Simulation summary

Compound & Space group & Method & Clamped-ion permittivity ε$_∞$ computed with the r2SCAN functional & experiment \\
\hline
trigonal CaAs$_2$O$_6$ & P$\bar{3}$1m & r2SCAN meta-GGA & 3.35 & - \\
cubic Sr$_6$HfO$_8$ & Fm$\bar{3}$m & r2SCAN meta-GGA & 3.36 & - \\
tetragonal Mg$_2$HgSe$_3$ & I$\bar{4}$m2 & r2SCAN meta-GGA & 5.70 & - \\
monoclinic Ag$_2$Ga$_2$TeSe$_3$ & C2 & r2SCAN meta-GGA & 8.32 & - \\
Ca2BeN2 & I4/mmm & r2SCAN meta-GGA & 5.06 & - \\
stannite Cu$_2$CdGeSe$_4$ & - & r2SCAN meta-GGA & 12.79 & - \\
thortveitite-type Ca$_2$As$_2$O$_7$ & - & r2SCAN meta-GGA & 2.89 & - \\
monoclinic Zn$_2$TeO$_5$ & C2/c & r2SCAN meta-GGA & 4.13 & - \\
tetragonal ZnAlBS$_4$ & I$\bar{4}$ & r2SCAN meta-GGA & 5.18 & - \\
chalcopyrite CuGaS2 & I-42d & r2SCAN meta-GGA & 7.39 & electronic permittivity = 6.15 (chalcopyrite) \\
inverse spinel Zn$_2$SnO$_4$ & Imma & r2SCAN meta-GGA & 4.06 & Zn2SnO4 (Fd-3m): electronic permittivity = 4.13 (film, optical reflectance) \\
rhombohedral La$_4$Ti$_3$O$_{12}$ & R$\bar{3}$ & r2SCAN meta-GGA & 5.50 & - \\